Calculated properties

With HSE06@PBE, we obtain for monoclinic Ta2NbSbO10 in Pm a theoretical Eg of 2.76 eV. With GGA-PBE, we obtain for In2GaAlO6 in Cm (+3% biaxial strain in the (001) plane) (remark: doubtful) a directionally averaged hole effective mass (harmonic mean) of 1.975 m₀. With PBE+U, we obtain for LuEu2Ni2P3 in Cmcm a cell volume per atom of 19.1 Å^3/atom. Calculations on rhombohedral Li2GeMoS6 in R-3 with LDA yield a theoretical Eg of 0.00 eV. With HSE06@PBE, we obtain for tetragonal HfZrGe2O8 in I-4 (under biaxial strain of -1.5% in the (001) plane) a theoretical smallest valence-to-conduction band gap at the same k-point of 6.271 eV. With GGA-PBE, we obtain for tetragonal LiAu2SbI6 in P4/m (remark: without LO-TO splitting) an ω_max(Γ) of 329 1/cm. With GGA-PBEsol, we obtain for triclinic In8GeSiO16 in P-1 (P = 6 GPa) a cell volume per atom of 12.3 Å^3/atom. With GGA-PBE, we obtain for tetragonal PbAl2HfO6 in P4/mmm (P = 4 GPa) a theoretical smallest valence-to-conduction band gap at the same k-point of 3.115 eV. Calculations on cubic Ca3GeAs in Pm-3m with SevenNet-0 (machine-learned potential) yield a K0 of 31 GPa. With SevenNet-0 (machine-learned potential), we obtain for tetragonal Ga2AsBi in P-4m2 (under biaxial strain of -1.5% in the (110) plane) a cell volume per atom of 28.0 Å^3/atom. With PET-OMat-S (machine-learned potential), we obtain for Ta2Nb2WSi5 in R-3m an E_form of 0.01 eV per atom. With rVV10, we obtain for rhombohedral SnBiSbS4 in R3m (remark: without LO-TO splitting) an ω_max(Γ) of 250 1/cm. Calculations on rhombohedral Nb2Si3C5 in R3m with GGA-PBE yield a mean density of states in a window of roughly ±0.2 eV centred on EF of 0.378 states/eV per atom. Calculations on monoclinic In3Ga2AlSb6 in C2 with GGA-PBEsol yield a lowest zone-centre optic mode frequency (negative when imaginary) of 42.95 1/cm. With SevenNet-0 (machine-learned potential), we obtain for PtPdNi2Ge4 in Pm a polycrystalline shear modulus in the Voigt-Reuss-Hill approximation of 27.02 GPa, a Hill-averaged Young's modulus of 75.98 GPa, an isotropic Poisson ratio (VRH) of 0.406, a speed of sound (longitudinal, polycrystalline) of 4.185 km/s, a transverse sound velocity vt of the polycrystalline aggregate of 1.665 km/s and a Debye temperature from elastic wave velocities of 227.2 K. With GGA-PBE, we obtain for 2H-copper indium oxide a cell volume per atom of 14.2 Å^3/atom. Experiment gives CuInO2 (R-3m) a volume of 13.60 Å³/atom (diffraction). Calculations on rhombohedral Zr2CN in R-3m with LDA (VWN) (remark: doubtful: it includes the strain energy of another functional's geometry) yield a ΔE relative to Fmmm of 2.26 meV/atom. With PET-OMat-S (machine-learned potential), we obtain for LuScO3 in R3m (-1.5% uniaxial strain along [0001]) a lowest zone-centre optic mode frequency (negative when imaginary) of 118.7 1/cm. Calculations on rhombohedral Lu2ScInN4 in R3m with GGA-PBEsol yield an average electron effective mass of 0.37 m₀. With GGA-PBE, we obtain for a 2D slab of ordered Hf0.75Ti0.25Se2 (remark: doubtful: the gap is so narrow that the bands may be inverted) a directionally averaged hole effective mass (harmonic mean) of 0.151 m₀. Calculations on a 2D slab of cadmium selenide with SevenNet-0 (machine-learned potential) yield an average two-dimensional elastic modulus E2D of 59.32 N/m. Calculations on hexagonal TaNb2N3 in P-6m2 (under biaxial strain of +1.5% in the (0001) plane) with LDA yield a cell volume per atom of 10.7 Å^3/atom. With PET-MAD-S 1.6 (machine-learned potential), we obtain for Li2CuP in Fm-3m a lowest zone-centre optic mode frequency (negative when imaginary) of -85.20 1/cm. With GGA-PBEsol, we obtain for cubic TiPt3 in Pm-3m (fixed TiCo3 cell) an avg. Fermi velocity vF of 3.571 10⁵ m/s, a directionally averaged bare plasma frequency of 4.087 eV and a product of resistivity and electron mean free path, averaged over directions of 15.88 10⁻¹⁶ Ω m². Calculations on trigonal Mg3PSb in P3m1 (P = 6 GPa) with GGA-PBEsol yield a theoretical Eg of 0.53 eV. Calculations on monoclinic AsAl2BN4 in Cm (P = 6 GPa) with GGA-PBEsol yield a lattice parameter a of 10.77 Å, a unit cell dimension b of 2.816 Å, a lattice constant c of 4.851 Å, a calculated density of 4.433 g/cm^3, a mean distance to the closest neighbouring atom of 1.749 Å and a minimum first-shell distance around Al of 1.843 Å. Calculations on hexagonal Pd6MoSi6 in P6/mmm with GGA-PBEsol yield a cell volume per atom of 14.5 Å^3/atom. With BLYP, we obtain for cubic manganese aluminum in Pm-3m a net magnetization of 0.91 Bohr magnetons per atom. Calculations on rhombohedral InScGaAlO6 in R3 ([0001] axis strained by +1.5%, remaining dimensions unchanged) with GGA-PBEsol yield a strain energy per atom of 1.972 meV/atom and a uniaxial stress (tension positive) of 4.445 GPa. Calculations on PtHgSb3 in I4mm with LDA (remark: doubtful: it includes the strain energy of another functional's geometry) yield an E_form of 0.11 eV per atom. Calculations on Zr4GeO10 in Immm with r²SCAN yield a calculated density of 6.229 g/cm^3, a mean distance to the closest neighbouring atom of 2.139 Å, a lattice parameter a of 3.582 Å, a unit cell dimension b of 5.034 Å, a lattice constant c of 17.67 Å and a ⟨d⟩ from the Ge site to its 8 NNs of 2.106 Å. With vdW-DF2, we obtain for cubic Li2TlAl in Fm-3m an E_form of -0.12 eV per atom.